Lu2O2S (P-3m1); HSE06+D3; volume per atom 15.0 A^3/atom
ThPtPb (F4̄3m, No. 216); r2SCAN meta-GGA; volume per atom 26.9 A^3/atom
Zr2TiGeO8 (Cmm2); r2SCAN meta-GGA; volume per atom 11.3 A^3/atom
Sc₃PbC (Pm3̄m, No. 221); GGA-PBEsol; volume per atom 18.3 A^3/atom
KB₄O₆F (R3, No. 146); r2SCAN meta-GGA; volume per atom 16.7 A^3/atom
CdAlS2 (C2/m); r2SCAN+D4; volume per atom 24.5 A^3/atom
Ba₆Ti₅GeO₁₈ (Amm2, No. 38); r2SCAN+rVV10; volume per atom 12.7 A^3/atom
Na3Y2SbO4 (P-3m1); r2SCAN meta-GGA; volume per atom 16.3 A^3/atom
BaN₂ (P3₁21, No. 152); rev-vdW-DF2; volume per atom 18.1 A^3/atom; vs experimental value: BaN2 (C2/c): volume = 18.37 Å³/atom (295 K, diffraction)
Ca₃Sn₂Se₅ (R3̄m, No. 166); r2SCAN+rVV10; volume per atom 26.5 A^3/atom
Na₂Ag₃Sb₅Te₁₀ (C2/m, No. 12); r2SCAN meta-GGA; volume per atom 29.7 A^3/atom
LiYGe (P-62m); r2SCAN meta-GGA; volume per atom 20.5 A^3/atom